Simulation summary

formula; symmetry; case; expt.; functional; remark; calculated band gap [eV]
Ti4AlGeC2; P-6m2; -; -; SCAN; -; 0.00
Sn3S4SeTe; P3m1; -; -; HSE12; -; 0.00
orthorhombic SrCuO2; -; -; band gap 1.42 eV (single crystal, 300 K, polarized absorption); PBEsol+SOC; -; 0.00
S; P3221; -; S (Fddd): band gap 2.6 eV (300 K); HSE06+D3; -; 3.45
Th2NiSnN2As2; P-4m2; -; -; HSE12s; -; 0.00
BaAl2SnO6; P4/mmm; at 8 GPa; -; DFT-PBEsol; -; 0.00
AgCu5; P-62m; -; -; MS2; -; 0.00
Sb2In2Se3Te3; R3m; -; -; HSE06+D3(BJ); doubtful; 0.45
C6H5N3OTe; P2_1; at 6 GPa; -; N12; -; 1.58
LiGeBiSe3; P3m1; P3m1 order with 50% unlike pairs; -; BLYP; -; 1.26
Ba5Sb2OTe; P4/mmm; -; -; MVS; -; 1.15
Ag2HgGeS4; I-42m; -; -; WC; doubtful: the gap is so narrow that the bands may be crossed or inverted; 0.09
Mo3S4Se2; Cm; at 2 GPa; -; evGW0@PBEsol; -; 1.12
Fe4Pt3Ni; C2/m; -; -; HISS; -; 0.00
SrMg2Au2Al2; R-3m; -; -; DFT-HSE06; -; 0.00
Ni3PO7; R3m; -; -; vdW-DF2; "not the ground state; doubtful"; 0.00
CoCl2; P-3m1; -; CoCl2 (R-3m): optical gap 3.35 eV (single crystal, charge-transfer absorption edge); DFT-HSE06; -; 4.08
In2Ga2P3As; Pm; +1.5% biaxial strain in the (001) plane, other dimensions held; -; r²SCAN+rVV10; -; 0.55
MgSn2Cl6; C2/m; -; -; evGW0@r²SCAN; -; 4.85
Cr3Sn; Pm-3n; -; -; v2-sregTM; -; 0.00
ScRhGe; P-62m; +1.6% uniaxial strain along [11-20]; -; DFT-HSE06; -; 0.00
K6GaBAs4; C2; -; -; vdW-DF-C09; -; 1.02
FrLiHgS2; I-4m2; -; -; DFT-PBEsol; -; 1.13
HfTiTa2Si8; P2; +2.25% shear strain between [001] and [010]; -; DFT-r2SCAN; -; 0.00